Simulation summary

## Nb2Mn3Al in P63/mmc
r²SCAN results
density of states within about 0.4 eV of the Fermi level: 0.924 states/eV per atom
spin polarisation near the Fermi level: 36.21 %
largest spin moment on one atom: 1.363 μB

## Hf2ZrNi4Si4 in Immm
HSE results
volume: 13.9 Å³/atom

## RhPd2Cu5 in Fmmm
r²SCAN results
lattice constant a: 5.451 Å
lattice constant b: 5.452 Å
lattice constant c: 13.70 Å

## Cs2AlH3F2 in Amm2
SevenNet-l3i5 (machine-learned potential) results
highest zone-centre vibration of the computed cell: 1437 cm⁻¹
energy of mixing from Cs2AlF5 and Cs2AlH5 in the P4/mmm structure: 26.36 meV/atom

## HgZnTe2 in P2, Ga-for-Zn substitution (Ga_Zn) (site 2 of 2), substituted fraction x = 1/6
r²SCAN results
lattice constant a: 6.416 Å
lattice constant b: 6.394 Å
lattice constant c: 9.965 Å
mean distance from the doped site to its 4 nearest neighbours: 2.699 Å
change in volume per atom: 1.587 %

## Ni2B in Pnma, (001) surface, 12.5 Å film
GGA-PBEsol results
work function: 5.00 eV

## Hf4ZrS8Te2, two-dimensional (2D) nanosheet
r²SCAN results
ionization energy: 5.34 eV

## Pt4Ni3Sn in I4/mmm, (100) surface, 5.8 Å film
GGA-PBEsol results
surface energy: 2.08 J/m2

## delafossite ScCuO2 in R-3m
mBJ results
calculated widest gap near the Fermi level: 2.365 eV
calculated gap between filled and empty levels: 2.365 eV
experiment: optical gap 3.88 eV (3-layer polytype, powder, UV-vis absorption spectra)

## Sr3Zn3SiGe2 in R32
PET-OMat-S (machine-learned potential) results
shear modulus (Hill average): 33.30 GPa
Young's modulus (Hill average): 80.30 GPa
highest zone-centre vibration of the computed cell: 291.5 cm⁻¹
energy of mixing from SrZnSi and SrZnGe in the P-6m2 structure: -0.853 meV/atom
Poisson's ratio (Hill average): 0.206
longitudinal speed of sound in a polycrystal: 4.386 km/s

## Ti3Au5(110) slab in P4/mmm, d_slab = 4.8 Å
GGA-PBEsol results
work function: 4.67 eV

## LiYI4 in P2/m, sheet, 1 layer
r²SCAN+D3(BJ) results
electron affinity: 3.96 eV

## In5PAs2Sb2 in Imm2
PET-OMat-S (machine-learned potential) results
formation energy: -0.17 eV/atom

## V2MoPd, (110) thin film, approx. thickness 11 Å, Pt instead of the outermost Pd
HISS results
work function: 4.47 eV

## Mg3CdZn4O8 in P3m1, neutral Zn-on-Mg antisite (site 2 of 3), 48-atom cell
AM05 results
calculated widest gap near the Fermi level: 0.710 eV
calculated gap between filled and empty levels: 0.710 eV

## NbCrGaC in P63mc
r²SCAN results
remark: without LO-TO splitting
highest zone-center phonon frequency: 644 cm-1

## Au2Ag8Zn(110) slab in C2/m, d_slab = 7.8 Å
r²SCAN results
remark: doubtful
density of states within about 0.2 eV of the Fermi level: 0.270 states/eV per atom

## InAl6Sb7 in R3m, neutral Al vacancy (site 6 of 6), 42-atom cell, from the pure elements
LDA results
remark: doubtful: it includes the strain energy of another functional's geometry
formation energy: 2.92 eV

## sodium bismuthide(0001) slab in P-3c1, d_slab = 14.4 Å
r²SCAN+D4 results
calculated band gap: 0.44 eV
experiment: Na3Bi (P63/mmc): band gap 0.36 eV (film, 1 layer, 5 K, scanning tunnelling spectroscopy)

## MnPtCu2(100) slab in I4/mmm, d_slab = 3.7 Å
HSE results
calculated band gap: 0.00 eV

## Eu5Bi3 in P63/mcm, Sc substituting for Eu (8-fold site), 1 in 20
GGA-PBEsol results
density of states within about 0.4 eV of the Fermi level: 3.760 states/eV per atom
spin polarisation near the Fermi level: 97.14 %
net spin moment of the cell: 138 μB
largest spin moment on one atom: 7.043 μB

## silver mercury iodide(101) slab in I-42m, d_slab = 11.3 Å
HSE results
electron affinity: 3.91 eV

## Zr3S2TeSe3 in P1
SOGGA11 results
hole mass (harmonic mean over directions): 0.270 m_e

## Mg7In in Fm-3m, Sn-for-In substitution (Sn_In), substituted fraction x = 1/8
HSE results
density of states within about 0.4 eV of the Fermi level: 0.364 states/eV per atom

## CsRb4Br5 in Immm
r²SCAN+D4+SOC results
remark: doubtful: it includes the strain energy of another functional's geometry
formation energy: -2.11 eV/atom

## Ag2SnSeTe2 in Cmc21
r²SCAN results
formation energy: -0.19 eV/atom

## SnGe7C2 in I-4m2, neutral antisite Ge on the C sublattice (Ge_C), calculated in a cell of 50 atoms
r²SCAN results
density of states within about 0.4 eV of the Fermi level: 0.186 states/eV per atom

## Mg3Zn8Ga in Cm, neutral missing Zn atom (v_Zn) (site 4 of 6), calculated in a cell of 36 atoms
HSE results
density of states within about 0.4 eV of the Fermi level: 0.257 states/eV per atom

## Fe8Ga in Immm
PBEsol+DMFT results
largest lasting moment of a d shell in the paramagnet: 1.873 μB
largest instantaneous moment of a d shell: 2.374 μB

## Mg8PdAu2(001) slab in Immm, d_slab = 18.7 Å
LDA results
work function: 4.05 eV

## Rh5AuIn4 in P4/mmm, Pd-for-Rh substitution (Pd_Rh) (next to 8 In and 6 Rh), substituted fraction x = 1/20
GGA-PBEsol results
substitution energy: -0.13 eV

## AgAlGeSe4 in I-4, Cl-for-Se substitution (Cl_Se), substituted fraction x = 1/20
GGA-PBEsol results
substitution energy: -0.02 eV